When Ag3IrAu2 in P4/mmm is calculated with BEEF-vdW, the formation energy is 0.16 eV/atom. We ran AM05 on ordered PbGe0.6Si0.4 in R3m (remark: doubtful: it includes the strain energy of another functional's geometry) and found that its formation energy is 0.29 eV/atom. When Ca3AsBr3 in Pm-3m is calculated with MS0, the formation energy is -1.97 eV/atom. We ran PET-MAD-S 1.6 (machine-learned potential) on LiTlGeF6 in P312 and found that its formation energy is -2.72 eV/atom. We ran DFT-PBEsol on Hf2Ti3Mn in R-3m and found that its formation energy is -0.05 eV/atom. We ran TM on CuInS2 in R3m (remark: doubtful: it includes the strain energy of another functional's geometry) and found that its formation energy is -0.41 eV/atom. Experimentally, CuInS2 (I-42d) has a formation enthalpy of -221.7 kJ/mol, or -0.5744 eV/atom. When RbK2H3 in Immm is calculated with DFT-PBEsol, the formation energy is -0.15 eV/atom. We ran optB88-vdW on Al2Sn4O11 in P-1 (remark: doubtful: it includes the strain energy of another functional's geometry) and found that its formation energy is -2.15 eV/atom. We ran DFT-r2SCAN on Hf2Pt3 in I4/mmm and found that its formation energy is -1.18 eV/atom. When In3BAsSb3 in Pm is calculated with DFT (LDA), the formation energy is 0.19 eV/atom. When chalcopyrite CaGeN2 is calculated with PET-OMat-S (machine-learned potential), the formation energy is -0.69 eV/atom. When Ba2AgPO6 in I4/m is calculated with DFT-HSE06, the formation energy is -1.76 eV/atom.